First-principles data

| formula | space group | case | experiment | functional | remark | ionization energy [eV] |
|---|---|---|---|---|---|---|
| H₂HoI | R3̄m | (0001)-oriented surface | - | r2SCAN+rVV10 | 4f levels left out | 5.14 |
| inverse perovskite Ca₃OSn | - | (110)-oriented surface | - | r2SCAN+rVV10 | - | 1.93 |
| Bi₃S₆Sb | P2₁/m | (102̄)-oriented surface | - | r2SCAN meta-GGA | - | 5.46 |
| BaSnGe3O9 | P-6c2 | (11-22) surface | - | r2SCAN meta-GGA | - | 6.65 |
| Cu2HgSnTe2S2 | C2 | (100) surface | - | r2SCAN meta-GGA | - | 4.88 |
| WN2 | P6422 | (10-10) surface | - | r2SCAN meta-GGA | - | 6.32 |
| FeGaMgO₄ | Imma | (110)-oriented surface | - | r2SCAN+U | - | 5.74 |
| B₂Cd₃O₆ | P1̄ | (011)-oriented surface | - | r2SCAN+rVV10 | - | 6.20 |
| F₇K₃Mg₂ | I4/mmm | (001)-oriented surface | - | r2SCAN+rVV10 | - | 6.82 |
| tetragonal O₃SrTi | - | (100)-oriented surface | O3SrTi (cubic perovskite, Pm-3m): ionisation energy 7.5 eV ((001) face, photoelectron spectroscopy) | r2SCAN meta-GGA | - | 6.51 |
| Mg₂MoO₄ | Pbca | (001)-oriented surface | - | r2SCAN+U | - | 4.33 |
| Ba2Cu2S3 | C2/m | (310) surface | - | r2SCAN meta-GGA | - | 3.48 |
| Cu3In3O8 | C2/m | (310) surface | - | r2SCAN meta-GGA | - | 5.64 |
| Al₃N₄Y | Cm | (010)-oriented surface | - | DFT-LDA | - | 4.39 |
| N₃TaTh | Pnma | (111)-oriented surface | - | r2SCAN meta-GGA | - | 4.37 |
| Br₃V | R3̄ | (0001)-oriented surface | - | r2SCAN+rVV10 | - | 6.42 |
| Cu₂GeTe₄Tl₂ | Fmm2 | (010)-oriented surface | - | r2SCAN meta-GGA | - | 3.90 |
| HfTeSe | P21/m | (001) surface | - | r2SCAN+rVV10 | - | 5.05 |
| chalcopyrite AgGaS₂ | - | (110)-oriented surface | - | r2SCAN meta-GGA | - | 6.24 |
| Cd₂O₄Sn | R3̄ | (0001)-oriented surface | - | r2SCAN meta-GGA | - | 5.81 |
| ClO₃SbTe | Pnma | (100)-oriented surface | - | r2SCAN+D4 | - | 6.63 |
| Ga₂S₂Te | I4₁md | (110)-oriented surface | - | r2SCAN meta-GGA | - | 5.73 |
| CdI2-type NiO₂ | - | (0001)-oriented surface, without spin polarization | - | r2SCAN+U+rVV10 | - | 8.77 |
| PdSe | P4₂/m | (121)-oriented surface | - | r2SCAN meta-GGA | - | 5.58 |
| As₂Ge₃P | C2/m | (201̄)-oriented surface | - | r2SCAN meta-GGA | - | 5.38 |
| AuN₅O₁₄ | P2₁/c | (111̄)-oriented surface | - | r2SCAN+rVV10 | - | 8.20 |
| orthorhombic antiperovskite Ca₃GeO | Pnma | (001)-oriented surface | - | r2SCAN meta-GGA | - | 1.94 |
| O₇Sc₂Ti₂ | C2/m | (111)-oriented surface | - | r2SCAN meta-GGA | - | 6.93 |
| ErOSi | R3̄m | (0001)-oriented surface | - | r2SCAN meta-GGA | 4f levels left out | 3.28 |
| AlGeSe | R3̄m | (0001)-oriented surface | - | r2SCAN+D4 | - | 4.53 |
| Br₉K₂Nb₃ | C2/m | (001)-oriented surface | - | r2SCAN+rVV10 | - | 4.91 |
| LaPdI | P-3m1 | (0001) surface | - | r2SCAN+rVV10 | - | 4.74 |